Relaxed structures from a DFT study of interstitial Cl in Sb2Se3 (Pnma)

They can include metastable forms and reference structures, such as a clean host or a free molecule. Learned potentials proposed many of the starting structures, and made any amorphous part.

A periodic cell (ClSb48Se72, charge +3), relaxed in r2SCAN+rVV10:
121
Lattice="0 11.9659 11.609 0 11.9659 -11.609 -12.0115 0 11.609" pbc="T T T"
Se -0.665 10.976 -7.361
Se -0.678 14.967 -7.348
Sb -1.747 8.983 -5.419
Sb -1.747 12.97 -5.395
Sb -6.307 10.943 -3.979
Se -2.563 6.989 -3.607
Se -2.576 10.965 -3.608
Se -2.574 14.978 -3.606
Se -8.537 10.967 -2.385
Sb -0.397 3.015 -2.011
Sb -0.428 6.993 -2.006
Sb -0.424 10.978 -2.023
Sb -0.395 14.96 -2.03
Sb -0.292 18.953 -1.977
Se -5.412 12.968 -1.604
Se -5.382 8.935 -1.491
Sb -7.859 9.036 -0.675
Se -1.573 12.979 -0.662
Se -1.537 16.972 -0.659
Se -1.534 20.945 -0.661
Se -1.588 4.999 -0.635
Se -1.599 8.986 -0.638
Sb -7.78 12.965 -0.494
Sb -4.29 6.995 0.339
Sb -4.279 10.948 0.429
Sb -4.251 14.976 0.389
Sb -4.255 18.968 0.396
Se -10.489 10.985 0.575
Se -6.709 11.015 1.396
Se -6.68 14.965 1.377
Se -6.705 6.986 1.464
Sb -11.664 12.984 1.948
Se -3.651 4.946 2.211
Se -3.576 9.006 2.22
Se -3.516 13.005 2.191
Se -3.519 16.963 2.179
Se -3.492 20.913 2.212
Sb -6.142 4.881 2.989
Se -9.489 8.993 3.518
Se -9.499 12.974 3.503
Se -9.499 16.956 3.507
Sb -5.72 13.045 3.719
Sb -5.71 20.879 3.746
Sb -5.784 9.157 3.752
Sb -5.695 16.958 3.783
Se -0.65 7.012 4.281
Se -0.616 10.996 4.289
Se -0.602 14.975 4.286
Se -0.636 18.95 4.264
Cl -4.486 2.58 5.032
Se -4.539 11.081 5.092
Se -4.477 14.987 5.105
Se -4.466 18.913 5.109
Se -4.508 22.841 5.091
Sb -10.275 7.024 5.321
Sb -10.302 10.975 5.322
Sb -10.311 14.957 5.306
Sb -10.273 18.961 5.306
Se -4.905 5.513 5.606
Se -4.368 7.779 5.58
Sb -1.718 12.982 6.217
Sb -1.72 16.963 6.221
Sb -1.716 5.015 6.266
Sb -1.608 9.02 6.288
Se -7.582 13.027 6.332
Se -7.536 16.959 6.339
Se -7.542 20.908 6.332
Se -7.475 0.986 6.411
Se -7.215 5.122 6.416
Se -7.63 9.04 6.441
Se -11.386 8.984 7.249
Se -11.367 5.004 7.302
Se -11.391 12.965 7.279
Se -11.344 16.96 7.276
Sb -6.389 11.023 7.636
Sb -6.3 14.962 7.623
Sb -6.294 18.944 7.626
Sb -6.271 2.908 8.003
Se -2.529 10.997 8.022
Se -2.551 14.97 8.014
Se -2.455 7.007 8.058
Sb -6.402 7.219 8.121
Se -8.587 10.966 9.234
Se -8.557 14.965 9.175
Se -8.536 18.941 9.185
Se -8.553 3.037 9.254
Se -8.663 7.02 9.384
Sb -0.369 10.988 9.612
Se -5.442 5.02 10.036
Se -5.452 9.04 10.085
Se -5.389 12.959 10.054
Se -5.376 16.962 10.059
Sb -7.869 12.911 10.909
Sb -7.859 16.938 10.912
Se -1.566 12.983 10.964
Sb -7.802 4.981 11.179
Sb -7.82 8.995 11.205
Sb -4.285 14.928 11.822
Sb -4.24 10.997 12.074
Se -10.495 3.019 12.182
Se -10.518 7.004 12.205
Se -10.499 10.98 12.183
Se -10.474 14.965 12.159
Se -10.46 18.958 12.198
Se -6.691 14.851 12.914
Se -6.687 6.987 13.003
Se -6.659 10.979 13.084
Sb -11.649 16.959 13.525
Sb -11.671 5.003 13.568
Sb -11.679 9.003 13.577
Sb -11.633 12.986 13.554
Sb -11.661 20.956 13.553
Se -3.517 12.95 13.791
Se -9.491 8.994 15.113
Se -9.46 12.994 15.123
Se -9.484 16.968 15.116
Sb -5.721 12.784 15.306
Sb -10.239 11.001 16.933
Sb -10.248 14.959 16.952
Se -11.247 9.01 18.937
Se -11.35 12.992 18.877

A periodic cell (ClSb48Se72, charge +3), relaxed in r2SCAN+rVV10:
121
Lattice="0 11.9659 11.609 0 11.9659 -11.609 -12.0115 0 11.609" pbc="T T T"
Se -0.633 14.985 -7.245
Cl -0.152 11.049 -7.08
Sb -1.651 8.928 -5.077
Sb -1.738 13.045 -5.12
Sb -6.407 11.039 -3.598
Se -2.502 6.999 -3.455
Se -2.533 14.991 -3.524
Se -2.553 11.003 -3.421
Se -8.605 11.129 -2.234
Sb -0.355 3.027 -1.966
Sb -0.402 19.039 -1.969
Sb -0.313 11.02 -1.884
Sb -0.34 15.043 -1.863
Sb -0.283 6.988 -1.839
Se -5.434 9.092 -1.556
Se -5.363 13.056 -1.487
Se -5.322 17.025 -1.41
Se -1.538 5.004 -0.585
Se -1.517 8.997 -0.568
Se -1.536 13.038 -0.572
Se -1.594 17.053 -0.612
Se -1.554 21.025 -0.562
Sb -7.805 9.063 -0.44
Sb -7.725 13.061 -0.37
Sb -4.296 11.054 0.379
Sb -4.381 18.761 0.385
Sb -4.283 7.121 0.48
Se -10.406 11.048 0.622
Sb -4.213 14.92 0.576
Se -6.713 7.097 1.411
Se -6.673 11.042 1.451
Se -6.638 15.004 1.528
Sb -11.57 13.023 1.999
Se -3.552 5.115 2.209
Se -3.505 9.05 2.238
Se -3.663 21.117 2.242
Se -3.477 12.957 2.296
Se -3.494 16.971 2.287
Se -9.416 9.064 3.626
Se -9.421 13.024 3.629
Se -9.495 16.998 3.603
Sb -6.014 20.808 3.683
Sb -5.711 5.194 3.845
Sb -5.652 9.088 3.852
Sb -5.666 13.025 3.877
Sb -5.69 16.947 3.88
Se -2.94 22.559 3.982
Se -0.642 7.028 4.34
Se -0.632 11.025 4.298
Se -0.624 15.032 4.309
Se -0.614 19.044 4.344
Se -4.52 3.165 5.092
Se -4.569 19.054 5.103
Se -4.89 23.225 5.063
Se -4.453 7.096 5.184
Se -4.434 11.029 5.196
Se -4.45 14.992 5.218
Sb -10.253 7.034 5.409
Sb -10.263 15.026 5.418
Sb -10.274 19.001 5.429
Sb -9.904 11.031 5.533
Sb -1.705 5.057 6.193
Sb -1.746 9.05 6.278
Sb -1.723 13.006 6.262
Sb -1.707 16.99 6.259
Se -7.482 1.081 6.395
Se -7.539 5.09 6.394
Se -7.478 9.038 6.447
Se -7.501 12.991 6.448
Se -7.559 17.037 6.389
Se -7.551 21.101 6.412
Se -11.348 5.037 7.311
Se -11.378 17.023 7.324
Se -11.222 9.039 7.434
Se -11.324 13 7.401
Sb -6.273 3.064 7.573
Sb -6.395 19.062 7.72
Sb -6.331 7.053 7.796
Sb -6.3 11.037 7.836
Sb -6.388 15.086 7.814
Se -2.538 7.059 8.051
Se -2.525 11.045 8.079
Se -2.506 15.012 8.064
Se -8.605 19.127 9.246
Se -8.453 3.1 9.316
Se -8.531 7.031 9.337
Se -8.538 11.042 9.332
Se -8.626 15.073 9.271
Sb -0.379 11.027 9.682
Se -5.471 17.097 9.977
Se -5.402 9.029 10.133
Se -5.458 13.104 10.063
Sb -7.826 4.997 11.049
Se -1.537 13.031 11.037
Sb -7.854 17.135 11.027
Sb -7.814 9.122 11.116
Sb -7.856 13.153 11.136
Sb -4.391 11.188 11.905
Sb -4.341 15.195 11.921
Se -10.495 11.021 12.245
Se -10.456 3.022 12.29
Se -10.484 6.986 12.266
Se -10.528 15.059 12.251
Se -10.482 19.063 12.283
Se -6.759 15.177 12.936
Se -6.738 11.123 13.046
Se -6.676 7.049 13.243
Sb -11.673 9.021 13.587
Sb -11.68 13.038 13.621
Sb -11.573 21.035 13.599
Sb -11.674 5.015 13.687
Se -3.625 13.22 13.718
Sb -11.671 17.06 13.711
Se -9.498 9.006 15.17
Se -9.487 13.029 15.155
Sb -5.841 13.327 15.152
Se -9.476 17.026 15.184
Sb -10.263 11.018 16.959
Sb -10.251 14.993 16.993
Se -11.369 9.05 18.916
Se -11.348 13.017 18.901

A periodic cell (ClSb24Se36, charge +3), relaxed in r2SCAN+rVV10 with forces of up to 0.11 eV/Å left:
61
Lattice="0 0 -11.609 0 -11.9659 0 -12.0115 0 0" pbc="T T T"
Sb -4.191 -4.939 -11.322
Sb -4.206 -9.058 -11.151
Se -10.439 -8.942 -10.986
Sb -4.203 -1.049 -11.025
Se -10.5 -0.902 -10.963
Se -10.116 -4.873 -10.682
Se -6.563 -5.006 -10.191
Se -6.619 -9.014 -10.055
Se -6.659 -1.006 -10.073
Sb -11.694 -10.871 -9.636
Sb -11.564 -7 -9.56
Se -3.393 -7.007 -9.452
Sb -11.718 -2.773 -9.503
Se -3.493 -3.052 -9.334
Se -3.561 -10.949 -9.227
Sb -5.731 -6.853 -8.336
Se -9.497 -10.861 -8.019
Se -9.427 -6.887 -7.965
Se -9.526 -2.895 -8.014
Sb -5.747 -2.907 -7.811
Sb -5.835 -10.998 -7.69
Se -0.649 -0.911 -7.364
Se -0.605 -8.835 -7.336
Se -0.733 -4.887 -7.319
Se -4.495 -4.916 -6.614
Se -4.739 -8.821 -6.436
Se -4.485 -0.987 -6.449
Sb -10.255 -8.898 -6.236
Sb -10.384 -4.861 -6.19
Sb -10.287 -0.862 -6.242
Se -6.675 -7.71 -5.516
Sb -1.829 -6.845 -5.476
Sb -1.774 -2.836 -5.424
Sb -1.82 -10.839 -5.249
Se -7.5 -3.106 -5.205
Se -7.464 -11.115 -5.074
Se -11.405 -10.875 -4.365
Se -11.53 -6.859 -4.326
Sb -6.013 -5.163 -4.324
Se -11.431 -2.882 -4.299
Cl -8.409 -6.074 -3.888
Sb -6.244 -1.161 -3.947
Se -2.714 -4.86 -3.682
Se -2.565 -8.861 -3.535
Se -2.539 -0.876 -3.54
Sb -6.121 -9.318 -3.364
Se -8.498 -9.087 -2.269
Se -8.496 -1.082 -2.287
Sb -0.511 -4.88 -2.216
Sb -0.376 -8.849 -1.973
Sb -0.368 -0.879 -1.927
Se -5.428 -7.03 -1.549
Se -5.375 -3.063 -1.486
Se -5.373 -11.142 -1.365
Se -9.504 -5.039 -1.368
Se -1.552 -10.823 -0.569
Se -1.441 -6.845 -0.611
Se -1.512 -2.881 -0.626
Sb -7.834 -11.117 -0.481
Sb -7.753 -7.184 -0.353
Sb -7.729 -2.87 -0.382

A periodic cell (ClSb24Se36, charge +2, atomic moments summing to 0.7 μB), relaxed in r2SCAN+rVV10 with forces of up to 0.27 eV/Å left:
61
Lattice="0 0 -11.609 0 -11.9659 0 -12.0115 0 0" pbc="T T T"
Sb -4.216 -8.989 -11.157
Se -10.629 -1.091 -11.244
Sb -4.224 -1.082 -11.158
Se -10.582 -9.022 -11.139
Se -10.589 -5.035 -11.037
Sb -4.217 -5.028 -10.957
Sb -12 -11.036 -10.179
Se -6.569 -9.068 -10.003
Se -6.64 -5.035 -9.978
Se -6.58 -0.998 -10.015
Sb -11.839 -3.009 -9.807
Sb -11.816 -7.052 -9.743
Se -3.17 -11.022 -9.493
Se -3.469 -7.043 -9.244
Se -3.482 -3.004 -9.242
Cl -9.996 -11.114 -8.54
Se -9.576 -2.935 -8.258
Se -9.567 -7.033 -8.196
Sb -5.366 -10.984 -7.965
Sb -5.707 -7.025 -7.708
Sb -5.733 -2.999 -7.711
Se -0.675 -4.986 -7.463
Se -0.746 -9.011 -7.412
Se -0.82 -0.96 -7.424
Se -7.803 -10.913 -6.84
Sb -10.255 -4.954 -6.539
Se -4.528 -9.043 -6.357
Se -4.547 -5.001 -6.37
Sb -10.471 -1.115 -6.393
Sb -10.457 -8.813 -6.265
Se -4.593 -0.987 -6.336
Sb -1.815 -2.931 -5.555
Sb -1.83 -10.905 -5.471
Sb -1.817 -6.904 -5.538
Se -7.575 -7.097 -5.135
Se -7.604 -3.077 -5.11
Se -7.667 -11.042 -4.582
Se -11.366 -6.953 -4.539
Se -11.378 -2.959 -4.547
Se -11.473 -10.958 -4.347
Sb -6.43 -5.088 -3.827
Se -2.553 -8.885 -3.677
Se -2.443 -4.976 -3.695
Se -2.578 -1.04 -3.694
Sb -6.263 -8.878 -3.573
Sb -6.271 -1.273 -3.635
Sb -0.345 -8.914 -2.206
Sb -0.351 -1.019 -2.249
Se -8.491 -8.971 -2.122
Se -8.555 -5.051 -2.143
Se -8.488 -1.1 -2.132
Sb -0.405 -4.976 -1.957
Se -5.356 -11.01 -1.436
Se -5.371 -6.977 -1.392
Se -5.376 -3.097 -1.403
Se -1.574 -10.936 -0.941
Se -1.61 -6.953 -0.711
Se -1.618 -2.982 -0.745
Sb -7.72 -11.041 -0.316
Sb -7.754 -7.009 -0.338
Sb -7.753 -3.099 -0.343

A periodic cell (ClSb24Se36, charge +1), relaxed in r2SCAN+rVV10:
61
Lattice="0 0 -11.609 0 -11.9659 0 -12.0115 0 0" pbc="T T T"
Sb -4.305 -9.115 -11.34
Sb -4.295 -1.134 -11.265
Sb -4.317 -5.076 -11.222
Se -10.503 -9.046 -10.973
Se -10.496 -1.091 -10.974
Se -10.496 -5.071 -10.915
Se -6.714 -9.097 -10.27
Se -6.696 -5.154 -10.051
Se -6.662 -1.076 -10.101
Sb -11.651 -11.049 -9.57
Sb -11.672 -7.066 -9.575
Se -3.555 -11.033 -9.458
Sb -11.681 -3.065 -9.542
Se -3.535 -3.055 -9.467
Se -3.587 -7.108 -9.385
Sb -5.945 -7.137 -8.267
Sb -5.815 -11.093 -8.089
Se -9.47 -11.025 -8.072
Se -9.489 -3.045 -8.05
Se -9.496 -7.057 -8.039
Sb -5.715 -2.929 -7.86
Se -0.64 -9.038 -7.309
Se -0.589 -1.045 -7.285
Se -0.578 -5.001 -7.241
Cl -4.642 -9.267 -6.616
Se -4.584 -0.913 -6.565
Sb -10.204 -1.036 -6.256
Sb -10.298 -9.029 -6.2
Sb -10.205 -5.052 -6.207
Se -3.988 -3.979 -6.208
Se -4.742 -6.171 -5.949
Sb -1.74 -11.007 -5.329
Sb -1.691 -6.992 -5.311
Se -7.521 -3.171 -5.29
Se -7.596 -11.135 -5.184
Sb -1.436 -3.001 -5.203
Se -7.783 -7.237 -5.064
Se -11.37 -11.015 -4.301
Se -11.297 -7.053 -4.292
Se -11.074 -3.048 -4.147
Sb -6.312 -1.179 -4.026
Sb -6.475 -5.255 -3.861
Sb -6.482 -9.161 -3.761
Se -2.565 -9 -3.567
Se -2.393 -5.02 -3.508
Se -2.488 -1.026 -3.523
Se -8.556 -1.135 -2.375
Se -8.639 -9.142 -2.252
Se -8.713 -5.071 -2.286
Sb -0.424 -8.972 -1.942
Sb -0.273 -5.012 -1.881
Sb -0.333 -0.986 -1.912
Se -5.447 -11.086 -1.556
Se -5.482 -7.068 -1.572
Se -5.444 -3.129 -1.464
Se -1.571 -10.956 -0.586
Se -1.574 -6.973 -0.573
Sb -7.917 -3.103 -0.629
Se -1.519 -2.999 -0.616
Sb -7.849 -11.172 -0.519
Sb -7.878 -7.103 -0.507

A periodic cell (ClSb48Se72, charge +1), relaxed in r2SCAN+rVV10:
121
Lattice="0 11.9659 11.609 0 11.9659 -11.609 -12.0115 0 11.609" pbc="T T T"
Se -0.663 10.954 -7.339
Se -0.633 14.943 -7.346
Sb -1.765 8.966 -5.404
Sb -1.774 12.972 -5.4
Sb -6.314 10.931 -3.934
Se -2.558 6.971 -3.589
Se -2.566 10.969 -3.601
Se -2.58 14.985 -3.617
Se -8.502 10.912 -2.295
Sb -0.403 3.002 -1.98
Sb -0.412 6.969 -1.997
Sb -0.405 10.956 -2.02
Sb -0.407 14.945 -2.042
Sb -0.245 18.927 -1.979
Se -5.443 12.967 -1.565
Se -5.363 8.882 -1.429
Se -1.577 12.959 -0.668
Se -1.534 16.96 -0.669
Se -1.508 20.927 -0.668
Se -1.581 4.995 -0.605
Sb -7.812 9.012 -0.558
Se -1.566 8.966 -0.639
Sb -7.792 12.952 -0.432
Sb -4.292 14.954 0.322
Sb -4.302 18.9 0.342
Sb -4.27 10.992 0.353
Sb -4.247 6.984 0.46
Se -10.495 10.958 0.6
Se -6.654 10.988 1.432
Se -6.694 14.982 1.373
Se -6.608 6.895 1.67
Sb -11.661 12.974 1.998
Se -3.505 9.075 2.173
Se -3.536 13.028 2.155
Se -3.526 16.929 2.158
Se -3.508 20.844 2.164
Se -3.557 4.885 2.275
Sb -5.932 4.847 3.349
Se -9.525 8.964 3.516
Se -9.482 12.932 3.527
Se -9.467 16.938 3.546
Sb -5.691 9.212 3.745
Sb -5.704 13.084 3.733
Sb -5.656 16.96 3.775
Sb -5.671 20.842 3.771
Se -0.565 7.026 4.33
Se -0.597 10.991 4.294
Se -0.674 14.952 4.276
Se -0.683 18.931 4.272
Cl -4.595 2.657 5.035
Se -4.504 11.175 5.103
Se -4.473 14.992 5.132
Se -4.439 18.891 5.134
Se -4.504 22.828 5.083
Sb -10.312 6.975 5.325
Sb -10.288 10.936 5.32
Sb -10.28 14.936 5.348
Se -4.014 8.01 5.383
Sb -10.194 18.949 5.366
Se -4.751 5.817 5.68
Sb -1.776 16.94 6.204
Sb -1.685 5.029 6.268
Se -7.589 8.934 6.304
Sb -1.731 12.952 6.255
Sb -1.446 9.015 6.364
Se -7.561 12.963 6.39
Se -7.522 16.919 6.398
Se -7.496 20.87 6.383
Se -7.859 4.861 6.536
Se -11.408 4.985 7.248
Se -11.402 8.958 7.267
Se -11.413 12.951 7.265
Se -11.276 16.936 7.308
Sb -6.366 10.884 7.643
Sb -6.312 14.909 7.7
Sb -6.302 18.884 7.73
Sb -6.526 2.934 7.838
Sb -6.537 6.846 7.753
Se -2.555 14.952 8.037
Se -2.405 7.007 8.06
Se -2.502 10.974 8.067
Se -8.555 10.923 9.226
Se -8.713 6.993 9.343
Se -8.528 14.931 9.275
Se -8.504 18.909 9.292
Se -8.637 2.908 9.369
Sb -0.33 10.98 9.642
Se -5.488 4.979 9.987
Se -5.42 8.949 10.056
Se -5.367 12.903 10.05
Se -5.355 16.94 10.127
Sb -7.834 8.887 11.049
Sb -7.802 12.863 11.003
Se -1.547 12.982 10.992
Sb -7.794 16.889 11.041
Sb -7.824 4.967 11.17
Sb -4.261 14.867 11.921
Sb -4.271 10.853 11.956
Se -10.503 3.008 12.238
Se -10.499 6.989 12.241
Se -10.479 10.968 12.185
Se -10.484 14.948 12.173
Se -10.472 18.931 12.225
Se -6.704 6.935 12.989
Se -6.655 14.83 12.987
Se -6.629 10.92 13.095
Sb -11.683 16.933 13.532
Sb -11.65 5.007 13.626
Sb -11.632 8.994 13.618
Sb -11.643 12.955 13.558
Sb -11.693 20.938 13.557
Se -3.49 12.883 13.78
Se -9.443 8.997 15.141
Se -9.474 12.996 15.111
Se -9.526 16.949 15.124
Sb -5.713 12.732 15.175
Sb -10.212 11.025 16.926
Sb -10.316 14.987 16.96
Se -7.587 12.854 18.02
Se -11.358 12.982 18.899
Se -11.081 9.001 19.043

A periodic cell (ClSb24Se36, charge +2, atomic moments summing to 0.7 μB), relaxed in r2SCAN+rVV10:
61
Lattice="0 0 -11.609 0 -11.9659 0 -12.0115 0 0" pbc="T T T"
Sb -4.273 -9.117 -11.34
Sb -4.293 -5.065 -11.246
Sb -4.282 -1.105 -11.22
Se -10.495 -9.077 -10.988
Se -10.512 -1.123 -10.99
Se -10.482 -5.087 -10.922
Se -6.692 -9.073 -10.263
Se -6.671 -5.131 -10.071
Se -6.665 -1.053 -10.076
Sb -11.646 -11.075 -9.588
Sb -11.656 -7.099 -9.595
Sb -11.683 -3.085 -9.572
Se -3.558 -11.009 -9.439
Se -3.547 -7.119 -9.439
Se -3.511 -3.09 -9.392
Sb -5.893 -7.122 -8.307
Se -9.477 -11.058 -8.079
Sb -5.853 -11.081 -8.099
Se -9.511 -3.07 -8.052
Se -9.49 -7.074 -8.039
Sb -5.719 -2.912 -7.908
Se -0.612 -9.06 -7.301
Se -0.617 -1.064 -7.289
Se -0.624 -5.053 -7.242
Cl -4.631 -9.207 -6.625
Se -4.616 -0.902 -6.57
Sb -10.256 -9.07 -6.216
Sb -10.228 -5.07 -6.214
Sb -10.234 -1.079 -6.245
Se -4.435 -6.25 -6.056
Se -4.324 -3.948 -5.883
Sb -1.743 -11.032 -5.356
Sb -1.6 -7.044 -5.297
Sb -1.532 -3.059 -5.283
Se -7.609 -11.068 -5.186
Se -7.618 -3.114 -5.212
Se -7.621 -7.096 -5.136
Se -11.383 -11.047 -4.304
Se -11.218 -7.079 -4.252
Se -11.17 -3.056 -4.216
Sb -6.362 -1.117 -4.01
Sb -6.444 -9.089 -3.792
Sb -6.501 -5.127 -3.716
Se -2.556 -9.023 -3.574
Se -2.529 -1.073 -3.576
Se -2.371 -5.069 -3.525
Se -8.583 -1.104 -2.353
Se -8.61 -9.084 -2.279
Se -8.699 -5.05 -2.251
Sb -0.414 -9.014 -1.965
Sb -0.391 -1.029 -1.958
Sb -0.275 -5.025 -1.881
Se -5.478 -7.045 -1.564
Se -5.429 -11.096 -1.536
Se -5.451 -3.09 -1.443
Sb -7.856 -11.121 -0.562
Se -1.591 -10.992 -0.609
Se -1.548 -6.997 -0.592
Sb -7.917 -3.057 -0.58
Se -1.563 -3.036 -0.623
Sb -7.856 -7.096 -0.463

A periodic cell (ClSb48Se72, charge +2, atomic moments summing to 0.7 μB), relaxed in r2SCAN+rVV10:
121
Lattice="0 11.9659 11.609 0 11.9659 -11.609 -12.0115 0 11.609" pbc="T T T"
Se -0.66 10.973 -7.341
Se -0.627 14.965 -7.34
Sb -1.755 8.981 -5.411
Sb -1.763 12.992 -5.395
Sb -6.294 10.992 -3.955
Se -2.551 6.99 -3.59
Se -2.554 10.984 -3.609
Se -2.555 14.999 -3.599
Se -8.497 10.971 -2.325
Sb -0.377 3.006 -2.008
Sb -0.404 6.993 -2.01
Sb -0.404 10.978 -2.018
Sb -0.376 14.962 -2.026
Sb -0.21 18.947 -1.959
Se -5.37 12.981 -1.526
Se -5.336 8.961 -1.445
Se -1.56 12.981 -0.652
Se -1.506 16.983 -0.659
Se -1.504 20.934 -0.671
Se -1.547 5.003 -0.627
Se -1.567 8.985 -0.639
Sb -7.796 9.062 -0.588
Sb -7.76 13 -0.479
Sb -4.222 7.031 0.395
Sb -4.248 11.05 0.383
Sb -4.243 15.009 0.365
Sb -4.27 18.962 0.358
Se -10.476 10.973 0.587
Se -6.661 15.012 1.391
Se -6.631 11.029 1.464
Se -6.597 6.948 1.577
Sb -11.643 12.979 1.973
Se -3.518 4.917 2.192
Se -3.476 9.032 2.234
Se -3.518 13.074 2.193
Se -3.501 16.993 2.183
Se -3.481 20.907 2.188
Sb -5.898 4.903 3.244
Se -9.502 8.991 3.52
Se -9.474 12.951 3.516
Se -9.468 16.956 3.543
Sb -5.683 9.247 3.672
Sb -5.712 13.121 3.753
Sb -5.651 17.005 3.793
Sb -5.661 20.901 3.781
Se -0.601 7.005 4.34
Se -0.592 11.001 4.293
Se -0.624 14.973 4.291
Se -0.652 18.95 4.273
Cl -4.553 2.772 4.995
Se -4.519 11.186 5.09
Se -4.461 15.034 5.146
Se -4.427 18.949 5.143
Se -4.495 22.901 5.083
Sb -10.284 7.002 5.327
Sb -10.288 10.96 5.325
Sb -10.263 14.943 5.337
Sb -10.211 18.961 5.364
Se -4.433 5.785 5.549
Se -4.341 8.08 5.722
Sb -1.706 12.971 6.231
Sb -1.732 16.967 6.21
Sb -1.6 5.018 6.298
Sb -1.516 8.999 6.308
Se -7.533 0.985 6.397
Se -7.666 9.009 6.403
Se -7.567 13.023 6.384
Se -7.503 16.976 6.4
Se -7.494 20.933 6.372
Se -7.635 4.989 6.463
Se -11.369 5.003 7.269
Se -11.394 8.987 7.257
Se -11.4 12.964 7.267
Se -11.2 16.945 7.344
Sb -6.398 10.962 7.665
Sb -6.293 14.959 7.694
Sb -6.278 18.954 7.709
Sb -6.438 3.021 7.817
Sb -6.553 6.996 7.899
Se -2.509 10.975 8.03
Se -2.527 14.966 8.024
Se -2.359 6.998 8.07
Se -8.566 2.983 9.345
Se -8.572 10.985 9.26
Se -8.522 14.978 9.265
Se -8.49 18.975 9.279
Se -8.694 7.027 9.395
Sb -0.342 10.98 9.613
Se -5.455 5.03 10.025
Se -5.424 9.007 10.068
Se -5.378 12.944 10.052
Se -5.34 16.986 10.095
Sb -7.817 12.928 10.982
Se -1.536 12.984 10.967
Sb -7.779 16.957 11.024
Sb -7.808 8.951 11.118
Sb -7.775 4.99 11.232
Sb -4.23 14.92 11.876
Sb -4.238 10.93 11.997
Se -10.477 3.016 12.219
Se -10.486 7.005 12.229
Se -10.478 10.975 12.198
Se -10.462 14.964 12.173
Se -10.433 18.953 12.234
Se -6.676 6.992 13.014
Se -6.62 14.905 12.988
Se -6.608 10.985 13.119
Sb -11.643 16.957 13.542
Sb -11.635 5.007 13.591
Sb -11.637 9.004 13.596
Sb -11.623 12.985 13.565
Sb -11.665 20.96 13.558
Se -3.468 12.943 13.776
Se -9.458 8.999 15.14
Se -9.452 13.004 15.118
Se -9.481 16.97 15.131
Sb -5.701 12.798 15.17
Sb -10.212 11.015 16.936
Sb -10.258 14.985 16.956
Se -11.341 12.996 18.893
Se -11.141 9.014 18.984

A periodic cell (ClSb24Se36, charge +3), relaxed in HSE06 with forces of up to 0.12 eV/Å left:
61
Lattice="0 0 -11.609 0 -11.9659 0 -12.0115 0 0" pbc="T T T"
Sb -4.258 -9.039 -11.362
Sb -4.291 -5.001 -11.275
Sb -4.263 -1.046 -11.098
Se -10.46 -9.084 -10.988
Se -10.495 -1.11 -10.965
Se -10.478 -5.084 -10.948
Se -6.689 -9.116 -10.335
Se -6.717 -5.05 -10.227
Se -6.683 -1.017 -10.132
Sb -11.585 -11.057 -9.586
Sb -11.576 -7.092 -9.595
Sb -11.62 -3.096 -9.563
Se -3.706 -7.067 -9.454
Se -3.562 -11.007 -9.442
Se -3.599 -3.062 -9.387
Sb -6.197 -7.115 -8.672
Se -9.476 -11.056 -8.007
Sb -5.757 -11.128 -7.96
Se -9.473 -7.071 -8.01
Se -9.497 -3.073 -8
Sb -5.78 -2.989 -7.844
Se -0.585 -9.039 -7.258
Se -0.59 -5.053 -7.255
Se -0.592 -1.07 -7.261
Cl -4.473 -9.504 -6.489
Se -4.601 -1.049 -6.54
Sb -10.271 -9.118 -6.199
Sb -10.259 -5.049 -6.222
Sb -10.261 -1.088 -6.203
Se -4.862 -6.598 -6.025
Se -4.368 -4.34 -6.019
Sb -1.67 -11.024 -5.344
Sb -1.657 -7.021 -5.284
Sb -1.579 -3.028 -5.295
Se -7.105 -6.939 -5.179
Se -7.536 -11.022 -5.147
Se -7.595 -3.06 -5.121
Se -11.34 -11.044 -4.285
Se -11.247 -3.06 -4.254
Se -11.33 -7.064 -4.249
Sb -6.322 -1.064 -4.019
Sb -6.261 -9.182 -3.654
Se -2.512 -9.034 -3.577
Se -2.499 -1.055 -3.58
Se -2.448 -5.036 -3.539
Sb -6.335 -4.828 -3.533
Se -8.553 -9.02 -2.39
Se -8.58 -1.068 -2.4
Se -8.646 -5.035 -2.305
Sb -0.427 -9.005 -1.958
Sb -0.383 -5.032 -1.906
Sb -0.439 -1.037 -1.932
Se -5.461 -11.042 -1.535
Se -5.462 -7.028 -1.534
Se -5.514 -3.027 -1.431
Sb -7.896 -11.14 -0.631
Se -1.575 -10.991 -0.596
Sb -7.885 -7.085 -0.589
Se -1.56 -7.013 -0.577
Sb -7.976 -2.973 -0.603
Se -1.584 -3.034 -0.591
